Computed values

Within QSGW, B2 CsBr is found to have a calculated band gap of 7.5 eV. In the lab, it shows a band gap of 7.3 eV.
Within rVV10, In3Te4 in R-3m (uniaxial [1-100] strain of -1.5%) is found to have a volume of 32 Å³ per atom.
Within LDA, Cu2SiSe3 in Imm2 (remark: doubtful: it includes the strain energy of another functional's geometry) is found to have an energy of formation of -0.3 eV per atom.
Cu2Ni3Co in P2/m was studied in EAM (force field), where its bulk modulus equals 162 GPa.
Sn2AsI in R-3m was studied in PET-OMAD-S (machine-learned potential) (remark: without LO-TO splitting), where its top optical phonon equals 121 cm⁻¹.
Within TM, MoVSb4 in Cm is found to have an energy of formation of -0.2 eV per atom.
Ga2MgGeO6 in R3 (in the unit cell of MgGa2SnO6) was studied in r2SCAN+D3(BJ), where its static permittivity equals 15.
LuSeF in P4/nmm was studied in LDA, where its calculated band gap equals 1.0 eV.
Within PBEsol+DMFT, YCoC in P42/mmc is found to have a largest lasting moment of a d shell in the paramagnet of 0.687 μB, a largest instantaneous moment of a d shell of 1.547 μB and a mass enhancement of the quasiparticles of 2.361.
Within r2SCAN, rhombohedral NbKO3 in R3m (under +3% shear between [11-20] and [1-100]) is found to have a lowest optical phonon at the zone centre (negative if imaginary) of 173.6 cm⁻¹, a mean electronic relative permittivity of 4.876 and a long-wavelength refractive index (mean over directions) of 2.208. In experiments on unstrained NbKO3 (Amm2), the electronic permittivity is 4.5 (single crystal, at 1060 nm, square of refractive index at 1.06 um) and the refractive index is 2.33 (at 633 nm).
Within PBEsol, AlGa3BP5 in R3m is found to have a calculated smallest direct gap of 0.744 eV.
Within HSE06, Sn2Ir2Ba in I4/mmm is found to have a lowest optical phonon at the zone centre (negative if imaginary) of 83.93 cm⁻¹.